Computed values

Task: estimate the PBEsol result for HT-lithium cobalt oxide (under biaxial strain of -0.75% in the (0001) plane).
Answer: volume 8 Å³/atom
Experimentally, unstrained LiCoO2 (R-3m) has a volume of 8.06 Å³/atom (diffraction).

Task: estimate the r²SCAN result for CdZnS2 (P-4m2).
Answer: volume 22 Å³/atom

Q: What does r²SCAN give for anduoite (ruthenium diarsenide)?
A: The volume is 17 Å³/atom.
As measured, RuAs2 (Pnnm) has a volume of 16.61 Å³/atom (diffraction).

Task: estimate the PBEsol result for rock-salt titanium nitride.
Answer: volume 9 Å³/atom
Experimentally, it has a volume of 9.51 Å³/atom (diffraction).